Computed values

Task: estimate the r²SCAN+rVV10 result for MgV2O3 (P-3m1).
Answer: atomic volume 10 A^3/atom

Task: estimate the r2SCAN meta-GGA result for monoclinic HfMn6Be6 (C2/m, #12).
Answer: calculated band gap E_g 0.0 eV

Task: estimate the r2SCAN meta-GGA result for orthorhombic SnBr2 (Pnma, #62).
Answer: ion-clamped dielectric constant (r²SCAN) 5.42

Q: What does HSE06 hybrid DFT give for monoclinic BePO3F (P2_1, #4)?
A: The calculated band gap E_g is 8.6 eV.

Task: estimate the r2SCAN meta-GGA result for a (310) slab of cubic Y3InB (Pm-3m, #221).
Answer: specific surface energy 1.2 J m⁻²

Q: What does DFT (PBE) give for orthorhombic NbCrAs (Pnma, #62)?
A: The atomic volume is 15 A^3/atom.

Task: estimate the DFT (PBE) result for orthorhombic ScSCl (Pmmn, #59).
Answer: atomic volume 27 A^3/atom

Q: What does r2SCAN meta-GGA give for LuAuSi (P-6m2)?
A: The atomic volume is 19 A^3/atom.

Task: estimate the PBE0 result for cubic Ra2LaOsO6 (Fm-3m, #225).
Answer: calculated band gap E_g 2.7 eV

Q: What does HSE06 hybrid DFT give for Na2SiSe3 (C2/m)?
A: The calculated band gap E_g is 3.5 eV.

Task: estimate the r2SCAN meta-GGA result for orthorhombic Li2PbO2 (Imm2, #44).
Answer: mass density 6.95 g/cm3, formation energy with respect to competing phases 92 meV atom⁻¹ and E_coh 3.93 eV per atom

Q: What does r²SCAN+U give for rhombohedral NaLiV2Cl6 (R3, #146)?
A: The largest atomic magnetic moment is 2.50 Bohr magnetons, the saturation magnetization is 0.00 T and the energy gain of the FM state over the most stable alternative spin configuration is -6 meV per magnetic atom.

Q: What does r2SCAN meta-GGA give for hexagonal Ta2Ni3Ge (P6_3/mmc, #194)?
A: The total magnetic moment per atom is 0.5 μB/atom.

Task: estimate the HSE06+D3 result for monoclinic AlOF (P2_1/c, #14) (spin polarisation off).
Answer: formation energy per atom -3.2 eV per atom

Task: estimate the r2SCAN meta-GGA result for monoclinic LiBi3O4F2 (Cm, #8) (spin polarisation off).
Answer: atomic volume 15 A^3/atom

Q: What does r2SCAN meta-GGA give for orthorhombic Nb3Mn2FeB3 (Cmcm, #63)?
A: The formation energy per atom is -0.5 eV per atom.

Task: estimate the DFT (PBE) result for orthorhombic K2Mn3S4 (C222, #21).
Answer: largest atomic magnetic moment 3.70 Bohr magnetons and saturation magnetization 0.29 T

Task: estimate the HSE06 hybrid DFT result for tetragonal CdTl2SnPo4 (I-42m, #121).
Answer: calculated band gap E_g 0.3 eV

Task: estimate the r2SCAN meta-GGA result for tetragonal La2Mn2Ge3Si (I-4m2, #119).
Answer: formation energy per atom -0.7 eV per atom

Task: estimate the DFT (PBE) result for BaLaScO4 (P4/nmm).
Answer: mass density 5.66 g/cm3, formation energy with respect to competing phases 8 meV atom⁻¹ and E_coh 6.50 eV per atom

Task: estimate the r²SCAN+U result for Na2MnScO3F (R3m).
Answer: atomic volume 12 A^3/atom

Q: What does HSE06 hybrid DFT give for orthorhombic YHfN2F (Pna2_1, #33)?
A: The calculated smallest direct band-gap energy E_g,dir is 3.56 eV.

Q: What does r²SCAN+rVV10 give for cubic BaAu2 (Fm-3m, #225)?
A: The atomic volume is 35 A^3/atom.
In experiments on BaAu2 (P6/mmm), the volume is 27.44 Å³/atom (diffraction).

Q: What does r2SCAN meta-GGA give for hexagonal TaVC2 (P6_3/mmc, #194)?
A: The mass density is 10.61 g/cm3, the formation energy with respect to competing phases is 148 meV atom⁻¹, the E_coh is 7.46 eV per atom and the DOS at the Fermi level is 0.39 per eV per atom.